First-principles data

1. VW<sub>4</sub>B<sub>3</sub> (Cmcm, #63): r²SCAN average volume per atom 11 Å³ per atom
2. Hf<sub>2</sub>V<sub>3</sub>Si (P6<sub>3</sub>/mmc, #194): GGA-PBEsol average volume per atom 16 Å³ per atom
3. Zr3BeB5 (Cmcm): r²SCAN average volume per atom 11 Å³ per atom
4. CoNi (Pmma): r²SCAN average volume per atom 11 Å³ per atom
5. Na<sub>3</sub>CuTa<sub>2</sub>Sb<sub>2</sub>O<sub>12</sub> (P4<sub>2</sub>/n, #86): r²SCAN average volume per atom 11 Å³ per atom
6. Si<sub>2</sub>H<sub>2</sub>Se<sub>3</sub> (P6<sub>1</sub>, #169): r²SCAN average volume per atom 24 Å³ per atom
7. Ba2BN2F (Pnma): r²SCAN average volume per atom 20 Å³ per atom
8. TaMoC<sub>2</sub> (P4/mmm, #123): r²SCAN average volume per atom 11 Å³ per atom
9. Ho<sub>4</sub>Pt<sub>9</sub>Al<sub>24</sub> (P-1, #2): r²SCAN average volume per atom 17 Å³ per atom
10. GeSi<sub>2</sub>O<sub>6</sub> (C2, #5): r²SCAN average volume per atom 13 Å³ per atom
11. DyNiAl<sub>2</sub> (Cmcm, #63): r²SCAN average volume per atom 18 Å³ per atom
12. TaWCo<sub>6</sub> (P-6m2, #187): GGA-PBEsol average volume per atom 11 Å³ per atom
13. trigonal V<sub>6</sub>C<sub>5</sub>: r²SCAN average volume per atom 10 Å³ per atom; vs measured: volume 9.79 Å³/atom (diffraction)
14. ZrNb3Re4 (Im-3m): r²SCAN average volume per atom 17 Å³ per atom
15. MgBe2N2 (P-3m1): r2SCAN+rVV10 average volume per atom 8 Å³ per atom; vs measured: volume 7.70 Å³/atom (diffraction)
16. zeta-Ta<sub>4</sub>C<sub>3</sub>: r²SCAN average volume per atom 12 Å³ per atom